Simulation summary

Crystal & Symmetry & System & Method & Remark & Result & experimental value \\
\hline
rhombohedral Zr$_3$NbC$_2$N$_2$ & #166 & neutral Zr-on-Nb antisite, pure-element reservoirs, 32-atom supercell & optB86b-vdW & doubtful: it includes the strain energy of another functional's geometry & formation energy -0.58 eV & - \\
monoclinic AgNCO & #11 & - & HSE06+D3 & - & volume 16.0 Å³ per atom & volume = 14.89 Å³/atom (diffraction) \\
Pb8Cd2TeS3Se6 & Pm & - & HSE06 & - & theoretical band gap 0.81 eV & - \\
V2MoPd & - & (110) film, about 11 Å thick, with Pt for the outermost Pd & PBEsol & - & density of states within about 0.2 eV of the Fermi level 1.050 states/eV per atom & - \\
Hf2Nb3C2N3 & C2/m & (100) surface, 13.8 Å film & PBEsol & - & work function 4.60 eV & - \\
monoclinic Mg$_2$Ag$_2$Ga$_2$Se$_5$I & #8 & pair arrangement: intermediate & PBEsol & doubtful & interaction energy of the pair (negative for attraction) -0.205 eV & - \\
tetragonal intermetallic Sc$_5$IrZn$_4$ & #123 & - & HSE06 & - & density of states within about 0.2 eV of the Fermi level 0.507 states/eV per atom & - \\
In3Al5P8 & R3m & Ti substituting for Al (site 4 of 5), 1 in 20 & HSE06 & doubtful & theoretical widest gap near the Fermi level 0.866 eV; theoretical gap between filled and empty levels 0.866 eV & - \\